Crystal & Space group & System & Method & Remark & Result & measured \\
\hline
N & #2 & under uniaxial strain of -0.75% in the [010] direction & MACE-MPA-0+D3(BJ) (machine-learned potential) & - & energy relative to the unstrained cell 0.016 meV/atom; uniaxial stress, positive in tension -0.078 GPa & - \\
intermetallic TlBi2 & #191 & - & PBEsol & - & lattice constant a 5.619 Å; lattice constant c 3.356 Å; density 11.26 g/cm³; mean distance to the nearest neighbour 3.281 Å & a = 5.68, c = 3.37 Å (hexagonal AlB2-type, powder XRD) \\
Cs2Ag2NiPdSe4 & #25 & - & HSE06 & - & theoretical band gap 0.59 eV & - \\
ordered Ta0.5Nb0.5W & #47 & (001) biaxial strain, ε = -1.5% & rSCAN & - & theoretical band gap 0.00 eV & - \\
Cs2MoCl4IBr & #107 & - & PBEsol & - & energy of formation -1.39 eV per atom & - \\
molybdenum fluoride (MoF6) & #162 & at 1.5 GPa & rev-vdW-DF2 & - & theoretical smallest direct gap 4.007 eV & - \\
ordered Mg0.25Hg0.75S & #215 & - & rSCAN & - & mean electron mass 0.11 electron masses & - \\
intermetallic PdNiInSn & #99 & under uniaxial strain of -1.2% in the [001] direction & vdW-DF2 & - & density of states within about 0.2 eV of the Fermi level 0.461 states/eV per atom; mean Fermi velocity 6.213 10⁵ m/s & - \\
fcc Au & - & - & r2SCAN & - & lattice constant a 4.127 Å; density 18.61 g/cm³; mean distance to the nearest neighbour 2.918 Å; shortest distance from Au to its first shell of neighbours 2.918 Å; longest distance from Au to its first shell of neighbours 2.918 Å & a = 4.078 Å (fcc, 298 K), density = 19.3 g/cm³ (pure) \\
Sr2MgBi2 & Cmc21 & - & HSE06 & - & theoretical band gap 1.04 eV & - \\
GeSe3 & #11 & (001) biaxial strain, ε = -1.6% & vdW-DF-C09 & - & density of states within about 0.2 eV of the Fermi level 0.098 states/eV per atom & - \\
HfSi5N8 & #82 & - & B3PW91 & - & theoretical smallest direct gap 5.219 eV & - \\
sodium beryllium arsenide (NaBeAs) & #194 & biaxially strained by +2% in the (10-10) plane, cell otherwise fixed & PBEsol & without LO-TO splitting & top optical phonon 567 cm⁻¹ & - \\
MgMnCuPt & F-43m & - & LDA & not the ground state & net moment 0.94 μB per atom & - \\
TaNb4Ru5 & P2/m & +2.4% uniaxial strain along [001], other dimensions held & PBEsol & - & density of states within about 0.2 eV of the Fermi level 0.671 states/eV per atom; uniaxial stress, positive in tension 8.643 GPa & - \\
intermetallic Y4Pd3Pt & #123 & - & MACE-MPA-0 (machine-learned potential) & - & lowest optical phonon at the zone centre (negative if imaginary) 36.16 cm⁻¹ & - \\